DFT results

Q: What does PET-MAD-S 1.6 (machine-learned potential) give for Mg2Ta2O7 (C2/m) (-1.5% uniaxial strain along [100], other dimensions held)?
A: The strain energy is 2.469 meV atom⁻¹ and the stress along the uniaxial loading direction (positive for tension) is -3.958 GPa.

Q: What does GGA-PBEsol give for MnPt3 (P4/mmm) (+2.4% biaxial strain in the (001) plane, other dimensions held)?
A: The ⟨d<sub>NN</sub>⟩ is 2.707 angstrom, the minimum first-shell coordination distance d<sub>min</sub> of Pt is 2.674 angstrom and the distance from platinum to the furthest atom in its first coordination sphere is 2.840 angstrom.

Task: estimate the SevenNet-0 (machine-learned potential) result for Mn2IrRu2PtAl2 (P-4m2) (on the lattice of Mn2IrCo2PtAl2).
Answer: bulk modulus B 282 GPa

Task: estimate the rSCAN result for Ga5N3As2 (I4/mmm).
Answer: DOS within ~0.2 eV of E<sub>F</sub> 0.311 states/eV per atom

Q: What does GGA-PBEsol give for Au<sub>2</sub>CeSi<sub>2</sub> (I4/mmm)?
A: The theoretical density is 10.64 g/cc, the ⟨d<sub>NN</sub>⟩ is 2.584 angstrom, the lattice constant a is 4.262 angstrom, the unit cell dimension c is 10.14 angstrom and the mean bond length between the Au site and its 4 nearest neighbours is 2.540 angstrom.
In the lab, Au2CeSi2 (I4/mmm) shows a = 4.326, c = 10.24 Å (diffraction).

Q: What does GGA-PBEsol give for CeCoSi (P4/nmm) (+1.5% uniaxial strain along [001]) (remark: doubtful)?
A: The DOS within ~0.2 eV of E<sub>F</sub> is 1.620 states/eV per atom.

Task: estimate the r²SCAN result for Hf3TiFe8 (R3m) (remark: doubtful).
Answer: average volume per atom 14.2 Å^3/atom

Q: What does DFT-LDA give for GaNaS<sub>2</sub> (I-42d)?
A: The hole conductivity effective mass (directional harmonic mean) is 0.585 m_e.

Task: estimate the r2SCAN+D3(BJ) result for C<sub>4</sub>H<sub>20</sub>B<sub>4</sub>F<sub>2</sub>N<sub>2</sub>O<sub>6</sub> (P-1) (3 GPa).
Answer: isotropic shear modulus μ (Hill approximation) 8.57 GPa, Young's modulus (Voigt–Reuss–Hill average) 23.87 GPa and ν<sub>VRH</sub> 0.392

Q: What does WC give for Al<sub>4</sub>CuIrNi<sub>4</sub> (Cm) (remark: doubtful: it includes the strain energy of another functional's geometry)?
A: The formation energy from the elements is -0.58 eV per atom.

Q: What does PBEsol+DMFT give for Mo<sub>2</sub>O<sub>7</sub>Y<sub>2</sub> (Fd-3m) (ε<sub>biax</sub> = -1% in the (001) plane)?
A: The largest paramagnetic-state d-shell local moment at long times is 1.657 μB, the largest unscreened (instantaneous) d-shell local moment is 2.139 μB and the quasiparticle mass enhancement factor m*/m<sub>b</sub> is 4.086.

Task: estimate the r²SCAN result for O<sub>8</sub>Sr<sub>3</sub>V<sub>2</sub> (R-3m) (ε<sub>biax</sub> = +3% in the (0001) plane).
Answer: strain energy 9.614 meV atom⁻¹ and ⟨σ<sub>∥</sub>⟩ (tension positive) 3.691 GPa

Task: estimate the TPSS result for Y5InN6 (P2/m).
Answer: calculated minimum direct energy gap 0.680 eV

Task: estimate the DD-r2SCANH result for Al<sub>2</sub>As<sub>2</sub>InSb (Cm).
Answer: calculated minimum direct energy gap 1.686 eV

Task: estimate the r²SCAN result for Cd<sub>2</sub>Mg<sub>3</sub>Te<sub>5</sub> (I-4m2).
Answer: hole conductivity effective mass (directional harmonic mean) 0.368 m_e

Q: What does HSE give for SSeTi (I2<sub>1</sub>2<sub>1</sub>2<sub>1</sub>) (ε_[010] = -1%, uniaxial)?
A: The calculated band-gap energy is 1.66 eV.